DFT results

With vdW-DF2, we obtain for Cs2RbInF4 [P2/m] an enthalpy of formation of -2.7 eV atom⁻¹.
Calculations on CuInGeS4 [I-4, tetragonal] with DD-RSH-CAM yield a calculated Eg of 2.9 eV.
With DFT (LDA), we obtain for Zr3N2 [R-3c] (remark: doubtful: it includes the strain energy of another functional's geometry) an enthalpy of formation of -1.8 eV atom⁻¹.
With DFT-r2SCAN, we obtain for RaSrSTe [R3m, rhombohedral] (+3% axial strain in the [0001] direction) an avg. transverse strain εT of -0.897 %.
Calculations on Hg7Se2Te5 [R3m, rhombohedral] with PET-MAD-S 1.6 (machine-learned potential) yield a Hill shear modulus of 10.81 GPa, a Young's modulus (Voigt–Reuss–Hill average) of 29.76 GPa, a c11 of 59.34 GPa, a c12 of 31.64 GPa, a c13 of 27.44 GPa and a c33 of 68.42 GPa.
Calculations on NiAlGe [F-43m, cubic] with DFT-HSE06 (remark: without LO-TO splitting) yield a highest optical phonon frequency at Γ of 291 1/cm.
Calculations on CdCu2O3 [Pmmn, orthorhombic] with DFT-PBEsol yield a mean atomic volume of 12 A^3/atom.
With SevenNet-l3i5 (machine-learned potential), we obtain for LuAl2Ga2N5 [R3m] (remark: without LO-TO splitting) a highest optical phonon frequency at Γ of 747 1/cm.
With OFR2, we obtain for TiPtCuIn [F-43m, cubic] a DOS within ~0.2 eV of EF of 0.446 states/eV per atom and a mean carrier speed at the Fermi energy of 3.076 10⁵ m/s.
Calculations on Ga3Al4P3As4 [R3m, rhombohedral] with DFT-r2SCAN yield a lowest zone-center optical phonon frequency (negative if imaginary) of 43.13 1/cm, an isotropic average of the lattice thermal conductivity tensor at 300 K of 34.49 W/m-K, a κL (⊥ c, 300 K) of 40.77 W/m-K, a κL,c(300 K) of 21.93 W/m-K and an average κL at 300 K (isotopically pure) of 35.12 W/m-K.
Calculations on HfSeH2 [R-3m, rhombohedral] with MACE-MPA-0+D3(BJ) (machine-learned potential) yield a mean atomic volume of 12 A^3/atom.
Calculations on Ti4IrAg [P4/mmm] (at 4 GPa) with DFT-PBEsol yield a DOS within ~0.2 eV of EF of 0.521 states/eV per atom.
Calculations on wurtzite InAs [P63mc] (-3% biaxial strain in the (0001) plane) with DFT-PBEsol yield a mean atomic volume of 27 A^3/atom. Experimentally, unstrained InAs (F-43m) has a volume of 27.79 Å³/atom (diffraction).
With DFT (LDA), we obtain for MgV2S6 [C2/m] (remark: doubtful: it includes the strain energy of another functional's geometry) an enthalpy of formation of -0.8 eV atom⁻¹.
Calculations on IrAl [P4/mmm, tetragonal] with DFT-r2SCAN yield a mean atomic volume of 13 A^3/atom.
With MS-B86bl, we obtain for MgHf4InN2 [P-6m2] a DOS within ~0.2 eV of EF of 0.405 states/eV per atom.